Computed values

crystal & symmetry & system & functional & remark & result & lab value \\
\hline
TiNi₂Ga & P4/mmm, #123 & - & AM05 & - & density of states within about 0.2 eV of the Fermi level 0.822 states/eV per atom; mean Fermi velocity 2.661 10⁵ m/s & - \\
SrGa₂B₂O₇ & R32, #155 & - & HSE06 & - & lattice constant a 4.939 Å; lattice constant c 25.02 Å; density 3.398 g/cm³; mean distance to the nearest neighbour 1.561 Å & - \\
VIr3 & Pm-3m & - & optB88-vdW & - & lowest optical phonon at the zone centre (negative if imaginary) 112.5 cm⁻¹ & - \\
Mg₂AgGaTe₄ & I4̄2m, #121 & +3% strain applied along the [001] axis & HISS & - & calculated band gap 2.6 eV & - \\
CoSi & Pnma & +0.5% uniaxial strain along [010] & HSE06 & - & volume 11 Å³/atom & - \\
ordered MnGe₀.₅Si₀.₅As₂ & I4̄, #82 & - & LAK & not the ground state & magnetic moment 1.2 μB/atom & - \\
ScMoFe₄ & F4̄3m, #216 & - & OFR2 & doubtful & density of states within about 0.2 eV of the Fermi level 1.168 states/eV per atom; spin polarisation near the Fermi level 15.18 %; largest spin moment on one atom 1.783 μB & - \\
Zn₃AsBr₂Cl & Pm, #6 & - & PET-OMAD-S (machine-learned potential) & - & bulk modulus 22 GPa & - \\
YAgSe₂ & P2/m, #10 & - & PBEsol & - & transverse speed of sound in a polycrystal 1.849 km/s; elastic Debye temperature 210.8 K & - \\
Sr₂MgSe₃ & P3̄m1, #164 & - & PET-OMat-S (machine-learned potential) & without LO-TO splitting & highest zone-center phonon 250 cm-1 & - \\
BaAg2SnTe4 & I222 & - & PBEsol+D3(BJ) & doubtful: it includes the strain energy of another functional's geometry & formation energy -0.4 eV/atom & - \\
SrAuCuSi2 & I-4m2 & - & PBEsol & - & density of states within about 0.2 eV of the Fermi level 0.311 states/eV per atom; shear modulus (Hill average) 53.74 GPa; Young's modulus (Hill average) 136.3 GPa; elastic constant C11 170.4 GPa; elastic constant C12 37.39 GPa; elastic constant C13 73.56 GPa & - \\
ordered Zr₀.₅Ti₀.₅TaMo₃ & Amm2, #38 & - & HSE06 & - & density of states within about 0.2 eV of the Fermi level 0.688 states/eV per atom & - \\
LaZnGa₃ & I4̄m2, #119 & - & PBEsol & - & resistivity at 300 K 30 μΩ cm & - \\
Sr₃Sc₂O₆ & I4/mmm, #139 & - & r2SCAN+rVV10 & - & volume 15 Å³/atom & - \\
ordered In₀.₅Ga₀.₅BSb₂ & Amm2, #38 & - & PET-MAD-S 1.6 (machine-learned potential) & - & formation energy 0.2 eV/atom & - \\
Al₃PAsSb & P3m1, #156 & (112̄0) plane strained biaxially by +2.4%, remaining dimensions unchanged & HSE06 & - & calculated band gap 1.1 eV & - \\
Ta₇Pt & I4/mmm, #139 & -0.5% strain applied along the [100] axis & HSE06 & - & density of states within about 0.2 eV of the Fermi level 0.583 states/eV per atom; energy relative to the unstrained cell 0.243 meV/atom; uniaxial stress, positive in tension -1.009 GPa & - \\
Bi3SbNb4O16 & P1 & - & r²SCAN & - & mean distance from Sb to its 6 nearest neighbours 2.398 Å & - \\
Hf₄CuZn & P4/mmm, #123 & - & HSE06 & - & elastic constant C33 163.8 GPa; elastic constant C44 98.50 GPa; Poisson's ratio (Hill average) 0.247; longitudinal speed of sound in a polycrystal 4.178 km/s; transverse speed of sound in a polycrystal 2.422 km/s; elastic Debye temperature 297.4 K & - \\
CsLiZnSe2 & I-4m2 & - & r2SCAN+D3(BJ) & without LO-TO splitting & highest zone-center phonon 378 cm-1 & - \\
rhombohedral perovskite LaCuO₃ & - & - & PBEsol & - & lowest optical phonon at the zone centre (negative if imaginary) 52.06 cm⁻¹ & - \\
Cu₂SiSe₃ & Cmc2₁, #36 & - & r2SCAN+D4 & - & volume 20 Å³/atom & - \\
dizirconium carbide (Zr₂C) & P3̄m1, #164 & constrained to the Ta₂C lattice & r²SCAN & - & resistivity times mean free path, ρλ (in the basal plane) 10.31 10⁻¹⁶ Ω m²; resistivity times mean free path, ρλ (along c) 11.28 10⁻¹⁶ Ω m² & - \\
GaAl₂PAs₂ & I4̄m2, #119 & +1% strain applied along the [001] axis & SCAN & - & calculated smallest direct gap 1.748 eV & - \\
Cu3Au-type TiIr₃ & - & - & TPSS & - & volume 14 Å³/atom & volume = 14.21 Å³/atom (diffraction) \\
cesium hexabromotungstate(V) (CsWBr₆) & R3̄m, #166 & (0001) biaxial strain, ε = +4.5% & r²SCAN & - & lattice constant a 10.70 Å; lattice constant c 9.110 Å; density 4.387 g/cm³; mean distance to the nearest neighbour 2.650 Å; shortest distance from W to its first shell of neighbours 2.496 Å; longest distance from W to its first shell of neighbours 2.496 Å & - \\
Ge3Si2C3 & Fmm2 & - & HSE12+SOC & - & calculated band gap 1.1 eV & - \\
ordered Cs₃TeSe₀.₅S₀.₅ & P3, #143 & - & HSE06 & - & calculated smallest direct gap 2.741 eV & - \\
Na₂HfCl₂Br₄ & C2/m, #12 & - & r²SCAN & - & formation energy -1.9 eV/atom & - \\
Cu₂CdGeS₂Se₂ & Fmm2, #42 & - & PBEsol & - & formation energy -0.4 eV/atom & - \\
Sr₃Zn₂P₄ & C2/m, #12 & - & r²SCAN & - & formation energy -1.0 eV/atom & - \\